First-principles data

With r2SCAN meta-GGA, we obtain for FeOSe (space group P21/c) a calculated band gap of 0.07 eV. Calculations on LaIn3S6 (space group P21/m) with r2SCAN meta-GGA yield a calculated band gap of 1.50 eV. In the lab, ZnGeP2 (I-42d) shows a band gap of 2.05 eV (experimental pseudodirect gap quoted from Landolt-Börnstein). With r2SCAN meta-GGA, we obtain for ZnGeP2 (space group P-4m2) a calculated band gap of 0.45 eV. Calculations on Sr5BiNi2O10 (space group I4/mmm) with r2SCAN+U yield a calculated band gap of 0.00 eV. With r2SCAN meta-GGA, we obtain for Ag3Sn2Ge3P6 (space group I-43m) a calculated band gap of 0.33 eV. Calculations on CsNaTe (space group P4/nmm) with r2SCAN+rVV10 yield a calculated band gap of 2.60 eV. Calculations on ilmenite-type ZnMnO3 with r2SCAN+U yield a calculated band gap of 2.07 eV. With r2SCAN meta-GGA, we obtain for YInF6 (space group Fm-3m) a calculated band gap of 6.89 eV. With r2SCAN meta-GGA, we obtain for Li4RhH4 (space group I4/m) a calculated band gap of 0.00 eV. Calculations on Rb2TiO3 (space group Cmce) with r2SCAN meta-GGA yield a calculated band gap of 4.46 eV. Calculations on BaCe2ZnS5 (space group I4/mcm) with r2SCAN meta-GGA yield a calculated band gap of 0.56 eV. Calculations on Ba7Cl2F12 (space group P-6) with r2SCAN meta-GGA yield a calculated band gap of 6.71 eV. With r2SCAN+rVV10, we obtain for WO2F2 (space group Cmcm) a calculated band gap of 3.24 eV. Calculations on BaSbF7 (space group P-1) with r2SCAN meta-GGA yield a calculated band gap of 4.34 eV. Calculations on ZnInAlTe4 (space group I-4) with r2SCAN+rVV10 yield a calculated band gap of 1.46 eV. With r2SCAN+U, we obtain for AlVSbO6 (space group P42nm) a calculated band gap of 1.70 eV. Calculations on LaCuZnAs2 (space group P3m1) with r2SCAN meta-GGA yield a calculated band gap of 0.29 eV. With r2SCAN+rVV10, we obtain for InTeS (space group P21/c) a calculated band gap of 0.11 eV. Calculations on CaHf(BO3)2 (space group R-3) with r2SCAN meta-GGA yield a calculated band gap of 5.71 eV. With r2SCAN meta-GGA, we obtain for BaPdF6 (space group R-3m) a calculated band gap of 2.52 eV. With r2SCAN meta-GGA, we obtain for Sr2SmCu2GaO7 (space group Ima2) (remark: 4f levels left out) a calculated band gap of 0.45 eV. Experiment gives HfS2 (1T layered, P-3m1) a band gap of 2.0 eV. With r2SCAN+rVV10, we obtain for HfS2 (space group R-3m) a calculated band gap of 1.29 eV. With r2SCAN meta-GGA, we obtain for ordered Ba0.75Ca0.25O (space group Amm2) a calculated band gap of 2.78 eV. Calculations on NpO2F2 (space group R-3m) with r2SCAN+rVV10 yield a calculated band gap of 0.89 eV. Calculations on ordered Mg0.5Zn0.5Te (space group R3m) with r2SCAN+rVV10 yield a calculated band gap of 1.88 eV. Calculations on LiFe2F6 (space group P42nm) with r2SCAN+U yield a calculated band gap of 0.95 eV. Calculations on K2NiF4-type Rb2MgF4 (space group I4/mmm) with r2SCAN meta-GGA yield a calculated band gap of 7.31 eV. With r2SCAN meta-GGA, we obtain for B2CS (space group I-42d) a calculated band gap of 1.62 eV. With r2SCAN meta-GGA, we obtain for Mg3Nb2O8 (space group C2/m) a calculated band gap of 4.82 eV. Calculations on cubic perovskite LiEuH3 with r2SCAN meta-GGA yield a calculated band gap of 0.00 eV. With r2SCAN meta-GGA, we obtain for GdCuO3 (space group R-3c) a calculated band gap of 0.68 eV. Calculations on Na2Cu2Si4O11 (space group P-1) with r2SCAN meta-GGA yield a calculated band gap of 1.93 eV.